DFT results

Ga dangling bond with two As and one O back-bond near the Al2O3/cation-terminated In0.5Ga0.5As(001) interface, 0.5 Å into the In0.5Ga0.5As from interface 1, the upper cation-terminated (001) face of In0.5Ga0.5As against Al2O3, total charge +1, reaction: Ga-H → bare Ga + H in a nearby bond by DFT-r2SCAN (remark: one path at one site in one model; the bonds that change differ from those named; a higher saddle may be missing; not checked against measurements) => energy of the transition state relative to the neutral passivated site alone and a hole at the valence edge of In0.5Ga0.5As 1.68 eV
dried a-SiO2 with strained, exposed Si atoms and 1.4 free OH groups per nm², surface Si atom (bonded to 4 O, and to O of the adsorbate; 1.5 Å below the adsorbate-free surface's top heavy atom) beside intact adsorbed HCOOH, at a coverage of 0.69/nm² by r²SCAN+rVV10 (remark: one small patch, and a learned potential made the glass; the surface is metastable, as it has a lower form; at best metastable, as a reacted form is lower) => shortest Si-O bond distance 1.69 Å, d_max(Si–O) 1.74 Å, Si–O bond length to the adsorbate 1.87 Å
BaPd2P4 (I4/mmm) by DFT-r2SCAN => unit-cell edge length a 6.844 Å, unit cell dimension c 5.963 Å; vs measured: a = 6.831, c = 5.936 Å (single crystal, single-crystal X-ray diffraction)
ScNi2Ga (Fm-3m), (111) top surface, current along [10-1], single crystal with fully diffuse surfaces by r²SCAN + a Boltzmann size-effect model (remark: not checked against measurements; its bulk resistivity comes from a calculation that missed its lab check) => film resistivity ρ at t = 5 nm, T = 295 K 34.2 uOhm cm, film resistivity ρ at t = 10 nm, T = 295 K 27.5 uOhm cm, film resistivity ρ at t = 20 nm, T = 295 K 24.3 uOhm cm
amorphous multicomponent oxide with In, Ga and Zn cations in a mole ratio of 1:3:2, O atom (bonded to 2 Ga and 1 Zn; 3.54 Å from the defect) at an O vacancy holding one H (charge +1; as H on metal; the missing O was bonded to 3 Ga; nearest metals Ga at 1.7 Å, Ga at 2.0 Å, Ga at 2.2 Å, Ga at 3.5 Å and Ga at 3.5 Å) by DFT-r2SCAN (remark: such values missed their lab check; a learned potential made the glass; the sign means little, as η is near 1) => ¹⁷O NMR quadrupolar coupling parameter C_Q -4.57 MHz, asymmetry parameter η of the electric field gradient tensor 0.94
O-site N dopant in amorphous InGaZnO (In/Ga/Zn = 3/1/1), O site, original bond lengths 1.91 Å (Zn), 2.02 Å (In), 2.03 Å (In), Fermi energy at the CBM, relative to ½N2 and ½O2 by DFT-HSE06 (remark: a learned potential made the glass; not checked against measurements, and a related check on crystals missed; a single hole may be bound too weakly; one site in one model) => formation energy in charge state 0 4.70 eV
L12 Al3Sc Σ5 (210)[001] symmetric tilt boundary with Al replacing Sc, segregant areal density 0.89 nm^-2 by LAK + Landauer transport (remark: the same calculation in r2SCAN missed its lab check on pure metals' clean boundaries; may not be converged) => change in specific resistance relative to the clean grain boundary 0.17 fΩ m², AR 1.73 fΩ m², mean reflection coefficient for electrons 49.8 %, Landauer conductance per unit area 0.2884 ×10¹⁵ S/m²
alpha-aluminium oxide, O vacancy complexed with a Si-on-Al substitution, charge -1, atom: Al with 5 O at 1.87 to 2.07 Å and 1 Si at 2.34 Å, 2.0 Å from the defect by PBEsol ΔSCF on r²SCAN geometries (remark: such values missed their lab check, which had only other elements) => ΔBE(Al 2p) vs. defect-free bulk -1.71 eV